Calculated properties

Within a calculation of effective masses (r2SCAN on HSE06's structure, without spin-orbit coupling), NbSiO<sub>4</sub> (I4<sub>1</sub>/amd) is found to have an electron DOS mass of 5.43 mₑ, a valence-band DOS effective mass of 1.70 mₑ, a ⟨m<sub>h</sub>*⟩ of 1.65 mₑ, a minimum interband spacing to the next-higher band over near-edge electron states of 0.00 eV, a smallest principal value of the conduction-band effective mass tensor of 1.83 mₑ and an electron effective mass in the heaviest direction of 4.37 mₑ.
Within PBEsol, Zr2Zn3Al (R-3m) is found to have an atomic volume of 16 A^3/atom.
the (11-20) AlGaZn<sub>3</sub>O<sub>6</sub> surface (R3m) was studied in r2SCAN, where its surface energy σ equals 1.2 J m-2.
PrCaSi<sub>3</sub> (Cmcm) was studied in r2SCAN (remark: 4f moments left out), where its magnetic moment equals 0.0 μB/atom.
GaY<sub>3</sub>O<sub>6</sub> (Cmc2<sub>1</sub>) was studied in r2SCAN0, where its static dielectric constant equals 12.
Within HSE06, zincblende MgTe is found to have a computed smallest direct band-gap energy E<sub>g</sub>,dir of 3.27 eV. In the lab, it shows a band gap of 3.5 eV (quoted in the Experimental column of Table 1).
L12 Al<sub>3</sub>Zr (Pm-3m) was studied in r2SCAN, where its shear modulus equals 75 GPa and its elastic modulus equals 184 GPa. In the lab, Al3Zr (tetragonal, I4/mmm) shows a Young's modulus of 196 GPa.
Within r2SCAN, Sc6MgIr5 (Immm) is found to have a volumetric mass density of 10.14 g/cm³, an E<sub>hull</sub> (compound itself excluded from the hull) of 15 meV atom⁻¹, a cohesive energy of 6.09 eV atom⁻¹ and a Fermi-level density of states of 0.35 per eV per atom.